As measured, CdSiAs2 (I-42d) has a = 5.884, c = 10.882 Å (chalcopyrite, 298 K) and a density of 5.117 g/cm³ (chalcopyrite, X-ray). Within DFT (PBEsol), chalcopyrite CdSiAs$_{2}$ in #122 is found to have a lattice parameter along the a axis of 5.884 Å, a cell length c of 10.98 Å, a crystal density of 5.074 g/cm3 and a nearest-neighbor distance averaged over all atoms of 2.434 Å.
As measured, CaSb2O6 (P-31m) has a = 5.23, c = 5.02 Å (PbSb2O6 type). rosiaite-type CaSb$_{2}$O$_{6}$ was studied in DFT (PBEsol), where its lattice parameter along the a axis equals 5.270 Å, its cell length c equals 5.025 Å, its crystal density equals 5.215 g/cm3 and its nearest-neighbor distance averaged over all atoms equals 2.048 Å.
Within DFT (PBE), Sn$_{2}$SiGeO$_{8}$ in #6 is found to have a lattice parameter along the a axis of 4.553 Å, a lattice constant b of 3.039 Å, a cell length c of 9.261 Å, a crystal density of 6.040 g/cm3, a nearest-neighbor distance averaged over all atoms of 1.917 Å and an angle between the a and c axes of the conventional cell of 90.52 deg.
MgCaAsI in #25 (ε$_{biax}$ = +3% in the (001) plane) was studied in DFT (PBEsol), where its lattice parameter along the a axis equals 4.633 Å, its lattice constant b equals 4.850 Å, its cell length c equals 6.449 Å, its crystal density equals 3.050 g/cm3, its nearest-neighbor distance averaged over all atoms equals 2.741 Å and its shortest Ca–neighbor distance in the first coordination shell equals 2.805 Å.
In experiments on TiPbO3 (P4mm), a = 3.897, c = 4.144 Å (tetragonal) and the density is 7.9 g/cm³ (single crystal). Within DFT (PBEsol), tetragonal TiPbO$_{3}$ in #99 is found to have a lattice parameter along the a axis of 3.870 Å, a cell length c of 4.195 Å, a crystal density of 8.009 g/cm3 and a nearest-neighbor distance averaged over all atoms of 1.997 Å.
Within DFT (PBE), LaAgTi2O6 in P4/mmm is found to have a lattice parameter along the a axis of 3.893 Å, a cell length c of 7.908 Å, a crystal density of 6.074 g/cm3 and a nearest-neighbor distance averaged over all atoms of 2.103 Å.
Within PBE+U, NaMn4AgO8 in Pc is found to have a lattice parameter along the a axis of 6.109 Å, a lattice constant b of 5.086 Å, a cell length c of 11.69 Å and an angle between the a and c axes of the conventional cell of 94.50 deg.
ordered W$_{0.75}$Mo$_{0.25}$Se$_{2}$ in #44 (ε$_{biax}$ = +1% in the (001) plane) was studied in PBE+D3(BJ), where its lattice parameter along the a axis equals 3.313 Å, its lattice constant b equals 25.79 Å, its cell length c equals 5.668 Å, its crystal density equals 8.771 g/cm3, its nearest-neighbor distance averaged over all atoms equals 2.532 Å and its shortest Se–neighbor distance in the first coordination shell equals 2.528 Å.
GaCd$_{2}$AgO$_{4}$ in #10 was studied in DFT (PBEsol), where its lattice parameter along the a axis equals 5.636 Å, its lattice constant b equals 3.084 Å, its cell length c equals 5.693 Å, its crystal density equals 7.871 g/cm3, its nearest-neighbor distance averaged over all atoms equals 2.145 Å and its angle between the a and c axes of the conventional cell equals 96.05 deg.
Within DFT (PBE), ZnCoLa in #62 is found to have a lattice parameter along the a axis of 7.005 Å, a lattice constant b of 3.988 Å and a cell length c of 8.314 Å.
In the lab, Mg2SiO4 (Fd-3m) shows a = 8.069 Å (ringwoodite (γ), single crystal, hydrous, 0.74 wt% H2O) and a density of 3.56 g/cm³ (ringwoodite, calculated (X-ray) density, Mg end-member). Within DFT (PBE), gamma-Mg$_{2}$SiO$_{4}$ is found to have a lattice parameter along the a axis of 8.149 Å, a crystal density of 3.454 g/cm3, a nearest-neighbor distance averaged over all atoms of 1.797 Å, a shortest Si–neighbor distance in the first coordination shell of 1.681 Å and a maximum distance from Si to its first-shell neighbors of 1.681 Å.
Within DFT (PBE), LaTaN2F2 in Cmc21 is found to have a lattice parameter along the a axis of 3.852 Å, a lattice constant b of 15.08 Å, a cell length c of 6.195 Å, a crystal density of 7.123 g/cm3, a nearest-neighbor distance averaged over all atoms of 2.094 Å and a shortest La–neighbor distance in the first coordination shell of 2.512 Å.
In the lab, unstrained SiO2 (α-quartz, P3121) shows a = 4.9, c = 5.397 Å (single crystal). In the lab, unstrained SiO2 (β-quartz (low-temperature, trigonal), P3121) shows a density of 2.65 g/cm³ (298 K). alpha-quartz SiO$_{2}$ (ε$_{biax}$ = -2.4% in the (0001) plane) was studied in DFT (PBEsol), where its lattice parameter along the a axis equals 4.839 Å, its cell length c equals 5.478 Å, its crystal density equals 2.694 g/cm3, its nearest-neighbor distance averaged over all atoms equals 1.620 Å, its shortest Si–neighbor distance in the first coordination shell equals 1.620 Å and its maximum distance from Si to its first-shell neighbors equals 1.625 Å.
TiSiC$_{2}$ in #8 (ε$_{biax}$ = -1.6% in the (001) plane) was studied in DFT (PBE), where its lattice parameter along the a axis equals 36.27 Å, its lattice constant b equals 3.158 Å, its cell length c equals 5.677 Å, its crystal density equals 3.578 g/cm3, its nearest-neighbor distance averaged over all atoms equals 1.918 Å and its shortest C–neighbor distance in the first coordination shell equals 1.846 Å.
Within DFT (PBE), Cu$_{3}$Co$_{2}$ in #166 is found to have a lattice parameter along the a axis of 2.511 Å, a cell length c of 31.72 Å, a crystal density of 8.877 g/cm3 and a nearest-neighbor distance averaged over all atoms of 2.511 Å.
Within DFT (PBEsol), Ni$_{2}$Pd in #15 (ε$_{biax}$ = +0.8% in the (010) plane) is found to have a lattice parameter along the a axis of 4.488 Å, a lattice constant b of 7.620 Å, a cell length c of 4.494 Å, a crystal density of 10.29 g/cm3, a nearest-neighbor distance averaged over all atoms of 2.491 Å and a shortest Ni–neighbor distance in the first coordination shell of 2.478 Å.
TaHfSi$_{2}$ in #166 (+2% [11$\bar{2}$0] uniaxial strain) was studied in DFT (PBEsol), where its lattice parameter along the a axis equals 3.664 Å, its cell length c equals 17.93 Å, its crystal density equals 9.803 g/cm3, its nearest-neighbor distance averaged over all atoms equals 2.579 Å, its shortest Hf–neighbor distance in the first coordination shell equals 2.636 Å and its maximum distance from Hf to its first-shell neighbors equals 2.641 Å.
Within DFT (PBEsol), ScBiO$_{3}$ in #161 (ε$_{biax}$ = -1.5% in the (0001) plane) is found to have a lattice parameter along the a axis of 5.623 Å, a cell length c of 14.51 Å, a crystal density of 7.574 g/cm3, a nearest-neighbor distance averaged over all atoms of 2.095 Å, a maximum distance from Bi to its first-shell neighbors of 2.431 Å and an ε$_{⊥}$ (normal to the (0001) plane) of 1.432 %.
MoW3 in Fm-3m was studied in DFT (PBEsol), where its lattice parameter along the a axis equals 6.292 Å, its crystal density equals 17.26 g/cm3, its nearest-neighbor distance averaged over all atoms equals 2.725 Å, its shortest Mo–neighbor distance in the first coordination shell equals 2.725 Å and its maximum distance from Mo to its first-shell neighbors equals 2.725 Å.
Within PBE+D3(BJ), GaIn$_{3}$Te$_{2}$Se$_{2}$ in #156 (ε$_{biax}$ = +1% in the (0001) plane) is found to have a lattice parameter along the a axis of 4.155 Å, a cell length c of 16.85 Å, a crystal density of 5.454 g/cm3, a nearest-neighbor distance averaged over all atoms of 2.707 Å, a shortest Ga–neighbor distance in the first coordination shell of 2.629 Å and a maximum distance from Ga to its first-shell neighbors of 2.704 Å.
Within DFT (PBE), Nb$_{2}$TiN$_{3}$ in #12 (ε$_{biax}$ = -2.4% in the (001) plane) is found to have a lattice parameter along the a axis of 5.216 Å, a lattice constant b of 9.020 Å, a cell length c of 5.460 Å, a crystal density of 7.514 g/cm3, a nearest-neighbor distance averaged over all atoms of 2.127 Å and a shortest Ti–neighbor distance in the first coordination shell of 2.087 Å.
ordered Ge$_{0.2}$Si$_{0.8}$C in #160 was studied in DFT (PBEsol), where its lattice parameter along the a axis equals 2.957 Å, its cell length c equals 43.55 Å, its crystal density equals 3.701 g/cm3 and its nearest-neighbor distance averaged over all atoms equals 1.837 Å.
Experimentally, Ag (Fm-3m) has a = 4.08 Å (photographic X-ray diffraction) and a density of 10.49 g/cm³ (at STP). Within DFT (PBEsol), Ag in Fm-3m is found to have a lattice parameter along the a axis of 4.051 Å, a crystal density of 10.78 g/cm3 and a nearest-neighbor distance averaged over all atoms of 2.865 Å.
Measurements on VPbO3 (P4mm) find a = 3.804, c = 4.677 Å (300 K, diffraction). tetragonal VPbO$_{3}$ (non-spin-polarized) was studied in DFT (PBEsol), where its lattice parameter along the a axis equals 3.848 Å, its cell length c equals 3.842 Å, its crystal density equals 8.936 g/cm3 and its nearest-neighbor distance averaged over all atoms equals 2.077 Å.
In the lab, NiSi (B31 (MnP type), Pnma) at ambient pressure shows a density of 5.86 g/cm³. In the lab, NiSi (Pnma) shows a = 5.18, b = 3.34, c = 5.62 Å (diffraction, on the paper's own axes). Within DFT (PBEsol), MnP-type NiSi in #62 (under 3 GPa pressure) is found to have a lattice parameter along the a axis of 5.088 Å, a lattice constant b of 3.344 Å, a cell length c of 5.463 Å, a crystal density of 6.201 g/cm3, a nearest-neighbor distance averaged over all atoms of 2.257 Å and a shortest Ni–neighbor distance in the first coordination shell of 2.257 Å.
Within PBE+D3(BJ), VInTe$_{3}$ in #156 (ε$_{biax}$ = -1% in the (0001) plane) is found to have a lattice parameter along the a axis of 4.069 Å, a cell length c of 10.10 Å, a crystal density of 6.287 g/cm3, a nearest-neighbor distance averaged over all atoms of 2.762 Å, a shortest Te–neighbor distance in the first coordination shell of 2.742 Å and a maximum distance from Te to its first-shell neighbors of 2.790 Å.
Mg2Zn2S2SeTe in P1 (-2% biaxial strain in the (001) plane) was studied in DFT (PBE), where its lattice parameter along the a axis equals 6.565 Å, its lattice constant b equals 7.000 Å, its cell length c equals 8.459 Å, its crystal density equals 3.845 g/cm3, its nearest-neighbor distance averaged over all atoms equals 2.438 Å and its shortest Zn–neighbor distance in the first coordination shell equals 2.341 Å.
ordered Sn$_{0.75}$Ge$_{0.25}$O$_{2}$ in #47 (ε$_{biax}$ = -1.5% in the (001) plane) was studied in DFT (PBEsol), where its lattice parameter along the a axis equals 3.095 Å, its lattice constant b equals 6.509 Å, its cell length c equals 6.706 Å, its crystal density equals 6.843 g/cm3, its nearest-neighbor distance averaged over all atoms equals 1.976 Å and its shortest Ge–neighbor distance in the first coordination shell equals 1.903 Å.
In the lab, NiZr2 (I4/mcm) shows a = 6.49, c = 5.252 Å and a density of 7.234 g/cm³ (single crystal, 293 K). Within DFT (PBE), C16 NiZr$_{2}$ is found to have a lattice parameter along the a axis of 6.502 Å, a cell length c of 5.238 Å, a crystal density of 7.233 g/cm3, a nearest-neighbor distance averaged over all atoms of 2.715 Å, a shortest Ni–neighbor distance in the first coordination shell of 2.619 Å and a maximum distance from Ni to its first-shell neighbors of 2.763 Å.
Measurements on unstrained La2NiO4 (Fmmm) find a density of 7.02 g/cm³ (powder, 298 K, from literature cell parameters, X-ray density). La2NiO4 in Fmmm (-1.2% biaxial strain in the (110) plane) was studied in DFT (PBEsol), where its lattice parameter along the a axis equals 5.484 Å, its lattice constant b equals 5.347 Å, its cell length c equals 12.27 Å, its crystal density equals 7.397 g/cm3, its nearest-neighbor distance averaged over all atoms equals 2.097 Å and its shortest Ni–neighbor distance in the first coordination shell equals 1.915 Å.
In experiments on Ti2MgO5 (Cmcm), a = 3.745, b = 9.728, c = 9.99 Å (diffraction, on the paper's own axes) and the density is 3.58 g/cm³. Within DFT (PBEsol), pseudobrookite-type Ti$_{2}$MgO$_{5}$ is found to have a lattice parameter along the a axis of 3.728 Å, a lattice constant b of 9.715 Å, a cell length c of 9.991 Å, a crystal density of 3.672 g/cm3 and a nearest-neighbor distance averaged over all atoms of 1.887 Å.
Within PBE+D3(BJ), H$_{4}$MgZnO$_{4}$ in #12 (+0.75% [010] uniaxial strain) is found to have a lattice parameter along the a axis of 10.67 Å, a lattice constant b of 3.209 Å, a cell length c of 5.505 Å, a crystal density of 3.237 g/cm3, a nearest-neighbor distance averaged over all atoms of 1.198 Å and a shortest Zn–neighbor distance in the first coordination shell of 2.127 Å.